With GLLB-SC, we obtain for the ordered AlP₀.₅As₀.₅ (1 1 0) surface (space group Pmn2₁, #31) (10.2 Å thick) a calculated band gap of 3.06 eV. Calculations on the Ta_Ti defect in cubic O₃SrTi (1 in every 8 substituted) with r2SCAN+D3(BJ)-ATM (remark: doubtful) yield a substitution energy of 0.73 eV. With PBE, we obtain for ordered In₀.₅Ga₀.₅AlSe₃ (space group R3, #146) an energy of mixing from InAlSe3 and GaAlSe3 in the R3c structure of 2.818 meV/atom. Calculations on HgSSe₃SnZn (space group P1, #1) with HSE06 yield a calculated band gap of 1.71 eV. With PBEsol, we obtain for the Cu_Ni defect in Al₃Ni₂ (space group R-3m, #166) (x_Cu = 12.5%) a lattice constant a of 2.751 Å, a lattice constant c of 30.70 Å, a mean distance from the doped site to its 12 nearest neighbours of 2.623 Å and a change in volume per atom of 0.487 %. Calculations on monoclinic KO3Cl (space group P21/m) with LDA yield a calculated band gap of 5.12 eV. Experimentally, KO3Cl (P21/m) has a band gap of 8.0 eV (reflection and photoemission yield spectra). With MACE-MPA-0 (machine-learned potential), we obtain for Co10AgPd3 (space group Pm) a volume of 12.6 Å³/atom. Calculations on the AlGaNP (11-20) surface (space group P3m1, #156) (5.3 Å thick) with SevenNet-0 (machine-learned potential) yield a surface energy of 0.52 J/m2. Calculations on the CNTi₂ (10-10) surface (space group P-3m1, #164) (7.8 Å thick) with AM05 yield a density of states within about 0.2 eV of the Fermi level of 0.635 states/eV per atom. With PBE0, we obtain for the O_N defect (next to 3 Si) in ordered Ge₁.₅Si₁.₅N₄ (space group P-6, #174) (1 in every 16 substituted) (remark: doubtful: the moment doesn't fit the electron count, so bands are partly filled on this k-mesh) a calculated widest gap near the Fermi level of 3.628 eV, a calculated gap between filled and empty levels of 0.000 eV, a net spin moment of the cell of 0.744 μB and a largest spin moment on one atom of 0.038 μB. With PBEsol, we obtain for a neutral Te interstitial in Cd2STe (space group R3m) (28-atom cell) a largest shift of a host atom of 2.730 Å. With PBE+SOC, we obtain for C₅Ge₃ (space group P-43m, #215) a hole mass (harmonic mean over directions) of 0.510 m_e.